Simulation summary

When GaSc2KO5 in P6_3/mmc, No. 194 is calculated with HSE06, the theoretical direct gap Eg^dir is 5.30 eV, the calculated density is 4.20 g/cm3 and the decomposition energy ΔEd (compound minus competing phases) is 78 meV per atom. We ran r2SCAN+U on V2TiCrCa4O12 in P-1, No. 2 and found that its V/N is 10.8 Å^3/atom. We ran r2SCAN on PtFe3 in Pm-3n, No. 223 and found that its V/N is 13.2 Å^3/atom. Experiment gives PtFe3 (Pm-3m) a volume of 12.97 Å³/atom (diffraction). We ran r2SCAN on a (131)-oriented surface of Ga3Rh in Cmcm, No. 63 (remark: perhaps lowered by a distortion) and found that its surface energy σ is 1.16 J/m². We ran r2SCAN+U on Mn2Ni3Mg8O13 in P1, No. 1 and found that its max. atomic moment is 4.18 μB, its magnetisation μ0M is 0.09 T and its ferromagnetic stabilization energy relative to the lowest competing magnetic order is -31 meV per magnetic atom. When Sn2In2Pt15Th in R-3m, No. 166 is calculated with r2SCAN, the compression modulus is 211 GPa. We ran r2SCAN+rVV10 on a (10-11)-oriented surface of ordered RuSe1.5S0.5 in R-3, No. 148 and found that its surface energy σ is 1.32 J/m². We ran r2SCAN on Bi4As2S3 in P-3m1 and found that its r2SCAN electron-phonon coupling constant λ at a doping of 0.1 holes per atom is 0.98, its ω_log (r2SCAN, 0.1 holes/atom) is 9.9 meV, its anisotropic Tc at a doping of 0.1 holes per atom (r2SCAN) is 8.0 K and its r2SCAN Tc for p-type doping of 0.1 holes per atom is 8.0 K. When Al3W in P6_3/mmc, No. 194 is calculated with r2SCAN, the theoretical band gap is 0.00 eV. When Mg3VS4 in R-3m (temperature: 300, mass of: V, mass: 24.3) is calculated with Boltzmann equation in r2SCAN+rVV10, with V's mass set to 24.3 (remark: without scattering by spins), the b-axis lattice thermal conductivity at 300 K (BTE, r2SCAN) with the atomic mass of one element changed is 14.81 W/(m·K) and the r²SCAN Boltzmann transport lattice thermal conductivity κ_lat along c at 300 K with an artificial mass for one element is 13.90 W/(m·K). We ran r2SCAN on MoVO5F in Pc, No. 7 and found that its calculated density is 3.99 g/cm3, its decomposition energy ΔEd (compound minus competing phases) is 29 meV per atom and its E_coh per atom is 5.50 eV atom⁻¹. When Cs6TlGaSb4 in P21/m is calculated with r2SCAN, the formation energy per atom is -0.53 eV atom⁻¹.